Formula & Space group & System & lab value & Functional & Result \\
\hline
fluorite CdF2 & Fm-3m & - & volume 13.03 Å³/atom (diffraction) & PBEsol & mean atomic volume 13.0 Å³ per atom \\
CoNi$_2$ & - & film, in (0001) orientation,, ≈12-Å-thick layer, film plane {111} in the underlying cubic frame & - & LDA & net spin moment 0.99 μB/atom \\
HfTiN2 & P-3m1 & - & - & PET-OMat-S (machine-learned potential) & mean atomic volume 11.1 Å³ per atom \\
Co$_3$Cu & Pm-3m, #221 & - & - & MACE-MPA-0 (machine-learned potential) & B$_0$ 185 GPa \\